{"formula": "Na2In2SiGe3O12", "sg": "P1", "xc": "HLE16", "theoretical electronic band gap [eV]": 3.8}
{"formula": "scheelite-type zirconium silicate", "xc": "DFT-LDA", "theoretical electronic band gap [eV]": 4.3, "measured": "ZrSiO4 (amorphous): band gap = 6.0 eV"}
{"formula": "rhombohedral BiFeO3", "sg": "R3c", "xc": "PBEsol0", "theoretical electronic band gap [eV]": 4.2}
{"formula": "BeCd3S2Se2", "sg": "R3m", "case": "-0.5% biaxial strain in the (10-10) plane", "xc": "RS-DDH", "theoretical electronic band gap [eV]": 2.0}
{"formula": "rhombohedral Y6WO12", "sg": "#148", "case": "-1.5% biaxial strain in the (11-20) plane", "xc": "r2SCAN meta-GGA", "theoretical electronic band gap [eV]": 3.4}
{"formula": "fluorite-type CoSi2", "sg": "Fm-3m", "case": "+1% biaxial strain in the (110) plane", "xc": "r2SCAN meta-GGA", "theoretical electronic band gap [eV]": 0.0}
{"formula": "Zr3N2", "sg": "R-3m", "case": "on the lattice of Ti3N2", "xc": "DFT-LDA", "theoretical electronic band gap [eV]": 0.0}
{"formula": "monoclinic SeOF2 (seleninyl fluoride)", "sg": "#11", "case": "at 3 GPa", "xc": "sX-LDA", "theoretical electronic band gap [eV]": 5.2}
{"formula": "tetragonal NbAu4", "sg": "#87", "xc": "vdW-DF-cx", "theoretical electronic band gap [eV]": 0.0}
{"formula": "trigonal KLiCdSe2", "sg": "#156", "case": "on the lattice of KLiCdS2", "xc": "HSE06 hybrid DFT", "theoretical electronic band gap [eV]": 2.4}
{"formula": "orthorhombic ZnVO3", "sg": "#63", "xc": "HISS", "theoretical electronic band gap [eV]": 5.2}
{"formula": "BaZrS3", "sg": "R-3c", "xc": "r2SCANh", "theoretical electronic band gap [eV]": 1.8, "measured": "BaZrS3 (Pnma): band gap = 1.88 eV (powder, diffuse reflectance)"}
{"formula": "In5AlAs3Bi3", "sg": "P3m1", "xc": "HSEsol", "theoretical electronic band gap [eV]": 0.0}
{"formula": "orthorhombic BaYCuSe3", "sg": "#63", "case": "-2% biaxial strain in the (001) plane", "xc": "HSE06 hybrid DFT", "theoretical electronic band gap [eV]": 1.7}
{"formula": "Cs3Rb5Te4", "sg": "Pm", "xc": "HSE06 hybrid DFT", "theoretical electronic band gap [eV]": 2.5}
{"formula": "orthorhombic Ag2SiSe3", "sg": "#44", "xc": "HSE06 hybrid DFT", "theoretical electronic band gap [eV]": 0.6}
{"formula": "TaRh", "sg": "P4/mmm", "xc": "M06-SX", "theoretical electronic band gap [eV]": 0.0, "measured": "TaRh (phase not stated): band gap = 0 eV (a metal, no gap)"}
{"formula": "tetragonal HfRuNiSi2", "sg": "#119", "xc": "GAM", "theoretical electronic band gap [eV]": 0.0}
{"formula": "trigonal Ru2Al", "sg": "#164", "case": "on the lattice of Cu2Al", "xc": "HISS", "theoretical electronic band gap [eV]": 0.0}
{"formula": "hexagonal CaPd3Au2", "sg": "#191", "xc": "HSE06 hybrid DFT", "theoretical electronic band gap [eV]": 0.0}
{"formula": "trigonal In3NPAs", "sg": "#156", "xc": "HSEsol", "theoretical electronic band gap [eV]": 0.0}
{"formula": "rhombohedral Hf3Co4Zn", "sg": "#166", "xc": "PBEsol+DMFT", "theoretical electronic band gap [eV]": 0.0}
{"formula": "triclinic Hg2SiSe2S2", "sg": "#1", "xc": "LMBJ", "theoretical electronic band gap [eV]": 1.8}
{"formula": "tetragonal ScZrFeCo", "sg": "#99", "xc": "HSE06 hybrid DFT", "theoretical electronic band gap [eV]": 0.0}